First-principles data

With DFT (PBE), we obtain for K3TaNb2O9 (Cm) (+1% biaxial strain in the (100) plane) a directionally averaged hole effective mass (harmonic mean) of 1.692 m_0.
Calculations on monoclinic AlIn₅N₆ (Cm) with PET-OMAD-S (machine-learned potential) yield a mean atomic volume of 14.6 A^3/atom.
With PBE+D3(BJ), we obtain for tetragonal ordered InP₀.₂₅As₀.₂₅Sb₀.₅ (I4̄) a computed bandgap energy of 0.00 eV.
With DFT (PBEsol), we obtain for Hg2CdSTe2 (Imm2) (on the lattice of Hg2ZnSTe2) (remark: without LO-TO splitting) a top zone-centre optical mode of 275 cm^-1.
With DFT (PBE), we obtain for B2 FeCo (Pm3̄m) a density of states within about 0.2 eV of the Fermi energy of 0.682 states/eV per atom, an average Fermi velocity of 4.005 10⁵ m/s, a spin polarisation near the Fermi level of -53.96 % and a largest atomic spin magnetic moment of 2.802 Bohr magnetons. In experiments on it, the ordered moment is 3 μB (CuZn type, for Fe, ordered state).
Calculations on orthorhombic In₂O₃ (Pnma) with DFT-LDA (remark: doubtful: it includes the strain energy of another functional's geometry) yield a ΔEf of -1.62 eV/atom. As measured, In2O3 (Ia-3) has a formation enthalpy of -930.9 kJ/mol (298 K).
Calculations on Pt3Ni4Ge3Si (P3m1) with r2SCAN meta-GGA yield a mean atomic volume of 14.2 A^3/atom.
With DFT (PBE), we obtain for CoNiO2 (P2/m) (+2.4% biaxial strain in the (100) plane) a longest Co bond length in the first coordination shell of 2.178 Å and an out-of-plane strain ε⊥ for the (100) orientation of -2.346 %.
With vdW-DF-cx, we obtain for cubic ZrS₂ (Fm3̄m) an average Fermi velocity of 3.263 10⁵ m/s.
With PW91, we obtain for Ag5CuSn2 (Pmm2) a Debye temperature (elastic) of 204.2 K.
Calculations on hexagonal Bi₂Ag₃K₃ (P6̄m2) with r2SCAN meta-GGA yield a mean atomic volume of 31.7 A^3/atom.
Calculations on monoclinic Zn₁₃Co (C2/m) with DFT (PBEsol) yield a mean atomic volume of 13.7 A^3/atom. Measurements on Zn13Co (C2/m) find a volume of 14.32 Å³/atom (diffraction).
With DFT (PBEsol), we obtain for YGaAlN3 (Imm2) (+1.6% biaxial strain in the (001) plane) a unit cell dimension a of 3.125 Å, a lattice constant b of 4.660 Å, a c-axis lattice parameter of 9.173 Å, a crystal density of 5.660 g/cm³, a mean NN distance of 2.099 Å and a shortest bond length from Y to its first coordination sphere of 2.309 Å.
Calculations on cubic GeBr₄ (P4̄3m) (+4.5% biaxial strain in the (001) plane) with rev-vdW-DF2 (remark: doubtful) yield a directionally averaged hole effective mass (harmonic mean) of 2.446 m_0.
With rSCAN, we obtain for CuAlSSe (Pmm2) (remark: doubtful: it includes the strain energy of another functional's geometry) a ΔEf of -0.86 eV/atom.
Calculations on rock-salt CaS (Fm3̄m) (+0.75% biaxial strain in the (001) plane) with PET-MAD-S 1.6 (machine-learned potential) yield a mean atomic volume of 23.5 A^3/atom. Experiment gives unstrained CaS (Fm-3m) a volume of 23.03 Å³/atom (diffraction).
Calculations on orthorhombic In₂GaP₃ (Cmcm) with PET-MAD-S 1.6 (machine-learned potential) yield a lowest optical-branch frequency at the BZ center (negative for an imaginary mode) of -250.0 cm^-1.
With DFT (PBE), we obtain for orthorhombic ordered Si₀.₅Sn₀.₅ (Pmma) (+1.5% biaxial strain in the (001) plane) a strain energy Es of 3.619 meV/atom and a mean in-plane stress (negative in compression) of 1.366 GPa.
With DFT (PBE), we obtain for hexagonal TaP (P6₃/mmc) (at 2.5 GPa) (remark: without LO-TO splitting) a top zone-centre optical mode of 421 cm^-1. Experiment gives TaP (I41md) at ambient pressure a highest zone-centre phonon of 411 cm⁻¹ (single crystal, Raman at room temperature).
Calculations on hexagonal VMoN₂ (P6̄m2) with AM05 yield a density of states within about 0.2 eV of the Fermi energy of 0.385 states/eV per atom and an average Fermi velocity of 3.801 10⁵ m/s.
Calculations on orthorhombic ordered W₀.₅Mo₀.₅ (Cmmm) (-2% biaxial strain in the (100) plane) with MACE-MPA-0 (machine-learned potential) yield a mean atomic volume of 15.5 A^3/atom.
With PBE0, we obtain for CuPt-type In₀.₅Ga₀.₅As (+1.5% uniaxial strain along [0001]) a computed bandgap energy of 1.01 eV. In experiments on In0.5Ga0.5As (alloy), the band gap is 0.8 eV (polycrystal, 100 K, direct, n = 5e16 to 2.5e18 cm-3, photoconductivity).
Calculations on orthorhombic Zn₇S₆Se (Imm2) (-0.5% biaxial strain in the (001) plane) with DFT-LDA yield a directionally averaged hole effective mass (harmonic mean) of 0.411 m_0, a strain energy Es of 0.262 meV/atom and a mean in-plane stress (negative in compression) of -0.451 GPa.
Calculations on trigonal InHgPt (P3m1) (P3m1 order with 33% unlike pairs) with DFT (PBEsol) yield a density of states within about 0.4 eV of the Fermi energy of 0.385 states/eV per atom and a relative energy vs. the P3m1 ordering with 67% heteroatomic pairs of -7.013 meV/atom.
Calculations on a sheet of Bi2SbAsSe3Te3 (+2% biaxial strain in its plane) with DFT (PBEsol) yield a mean NN distance of 2.830 Å, a thickness excluding van der Waals radii of 7.165 Å, a shortest bond length from Bi to its first coordination sphere of 2.844 Å and a longest Bi bond length in the first coordination shell of 3.248 Å.
With DFT (PBE), we obtain for monoclinic NbW₂GeSi₅ (Cm) a mean atomic volume of 14.3 A^3/atom.
With DFT (PBEsol), we obtain for TiNiSn (F-43m) (on the lattice of HfNiSn) a net magnetic moment μ of 0.00 Bohr magnetons per atom.
Calculations on orthorhombic HfSrO₃ (Imma) (+1.5% biaxial strain in the (001) plane) with DFT (PBE) yield a strain energy Es of 5.265 meV/atom and a mean in-plane stress (negative in compression) of 4.070 GPa.
Calculations on monoclinic Nb₃Ta₂ZrN₆ (Cm) with PET-MAD-S 1.6 (machine-learned potential) yield a lowest optical-branch frequency at the BZ center (negative for an imaginary mode) of 133.1 cm^-1.
With PET-OMat-S (machine-learned potential), we obtain for mawbyite (H₂PbFe₂As₂O₁₀) (-1% biaxial strain in the (100) plane) a strain energy Es of 1.274 meV/atom and a mean in-plane stress (negative in compression) of -1.725 GPa.
Calculations on trigonal Mo₃NbS₇Se (P3m1) (at 8 GPa) with GFN1-xTB (tight binding) yield a mean atomic volume of 15.7 A^3/atom.
With DFT (PBE), we obtain for trigonal ordered Ge₀.₂₅Si₀.₇₅O₂ (P321) (P321 order with 50% unlike pairs) a ΔEf of -2.49 eV/atom.